TiWO5 [Cm] was studied in r2SCAN+U, of the electrons alone, at long wavelengths, where its birefringence equals 0.065 and its refractive index equals 2.170.

Measurements on NY (Fm-3m) find a smallest direct gap of 1.45 eV (powder, optical absorption edge) and a density of 5.887 g/cm³ (X-ray). NY [P63/mmc] was studied in HSE, where its theoretical least direct gap equals 1.20 eV and its density equals 5.93 g/cm³.

BCo [Pnma] was studied in PBEsol, quasi-harmonic to first order, where its mean linear thermal expansion at 300 K by PBEsol equals 7.2 10⁻⁶/K, its mean linear thermal expansion from 300 to 1000 K by PBEsol equals 9.1 10⁻⁶/K, its mean Grüneisen parameter at 300 K by PBEsol equals 1.74 and its thermal pressure coefficient at 300 K by PBEsol equals 6.90 MPa/K.

Within r²SCAN, HfTi5B4N4 [R-3m] is found to have a bulk modulus of 273 GPa.

Within r²SCAN, the (11-26) surface of BeSiO3 [R-3c] is found to have a surface energy of 0.77 J/m².

Within r²SCAN, the (21-31) facet of LaNb3O12Sr3Ti [R-3m] is found to have a surface energy of 1.33 J/m².

Within rev-vdW-DF2, Bi2Ca3O2Sr [Fmm2] is found to have an energy of formation of -1.92 eV per atom.

The (100) facet of O11Sn4W [P-1] was studied in r²SCAN, where its ionization potential equals 8.45 eV.

Within r²SCAN, AsHLaPSi [Pca21] is found to have a shear modulus of 43 GPa and a Young's modulus of 106 GPa.

Within r²SCAN, Os2PrSi2 [I4/mmm] is found to have a density of 10.92 g/cm³, an energy above competing phases of -94 meV/atom and a states at Fermi level of 0.46 per eV per atom.

The (114) surface of Nb19Ge5 [P2/m] was studied in r²SCAN, where its surface energy equals 2.17 J/m².

Pt3W [P63/mmc] was studied in r²SCAN, where its volume equals 15.3 Å³ per atom.